First-principles data

Crystal	Space group	Case	Method	Remark	Mean atomic volume [Å3/atom]	lab value
Mn2TaS4	C2/m	-	r2SCAN	doubtful: it relaxed to a cell whose proportions differ from the given one's by over 8%	18.4	-
AgCuB2Se4	No. 82	(001) in-plane biaxial strain of +1%	BEEF-vdW	-	19.0	-
CrFeH (chromium iron hydride)	No. 51	(100) in-plane biaxial strain of +1.5%	r2SCAN	-	7.8	-
V4AuAlSi2 (vanadium gold aluminum silicide)	No. 187	-	PBEsol	-	15.0	-
C12H10N2Te2	No. 1	P = 3 GPa	r2SCAN+D3(BJ)	-	10.1	-
C42H24N16Se2	No. 2	-	rVV10	-	11.4	-
ordered Mg0.25Cd0.75Te	No. 121	(110) in-plane biaxial strain of +1.5%	r2SCAN	-	35.4	-
Pd-Ni compound PdNi2	No. 164	-	WC	-	12.1	-
Na3SbTe4	No. 217	-	PBEsol	-	30.8	-
TiSe (titanium selenide)	No. 62	-	SevenNet-0 (machine-learned potential)	-	17.6	volume = 17.56 Å³/atom (diffraction)
Sc-Ru-Ir-Ga compound Sc3RuIr2Ga3	No. 189	-	PBEsol	-	16.2	-
Mo2WN (molybdenum tungsten nitride)	No. 194	-	r2SCAN+rVV10	-	13.1	-
Hf3CdC2 (hafnium cadmium carbide)	No. 194	-	PET-MAD-S 1.6 (machine-learned potential)	-	15.8	-
Ni-Au-Cu-Sn compound Ni2Au4Cu3Sn3	No. 156	-	r2SCAN	-	16.9	-
Y5Mo2O12 (yttrium molybdenum oxide)	No. 12	-	PBEsol	-	12.9	volume = 13.10 Å³/atom (diffraction)
wurtzite-stannite ZnCu2SiSe4	-	-	PET-OMat-S (machine-learned potential)	-	21.8	-
NaTaF6 (sodium tantalum fluoride)	No. 132	-	PET-MAD-S 1.6 (machine-learned potential)	-	13.7	-
CdHgZn2S4 (cadmium mercury zinc sulfide)	No. 40	-	PBEsol	-	22.0	-
Sn3Hf2S2Se8	No. 156	(0001) in-plane biaxial strain of +1.5%	PET-MAD-S 1.6+D3(BJ) (machine-learned potential)	-	25.7	-
Sc-Ir-Tl compound Sc4Ir2Tl	No. 166	-	PET-OMAD-S (machine-learned potential)	-	19.6	-
Hf-Pd-Ag-Al compound HfPdAgAl	No. 131	-	r2SCAN	-	16.9	-
Sb2SnTeSe4	No. 1	-	r2SCAN	-	36.7	-
delta-TaN	Fm-3m	-	PET-OMAD-S (machine-learned potential)	-	10.5	TaN (P6/mmm): volume = 11.31 Å³/atom (diffraction)
Ti-Mo compound TiMo5	No. 164	-	TM	-	15.5	-
SiH4	No. 15	P = 8 GPa	vdW-DF3-opt1	-	7.7	-
Sr2AlNbO6 (strontium aluminum niobium oxide)	No. 123	ε_[001] = +1%, uniaxial	r2SCAN	-	12.1	-
Zn2Hg2S3Te	No. 160	(11-20) in-plane biaxial strain of -1%	PBEsol	-	24.0	-
AuCo2Sn2	Pmma	-	LDA	doubtful	15.8	-
GaAl5As6 (gallium aluminum arsenide)	No. 25	P = 0.5 GPa	PET-OMat-S (machine-learned potential)	-	23.4	-
Hf-Cr-Ag compound Hf2CrAg	No. 123	-	revTPSS	-	17.5	-
Y-Pd-Al compound YPd5Al4	No. 123	-	HISS	-	15.4	-
Np-Al compound NpAl2	No. 227	-	LDA	-	18.1	-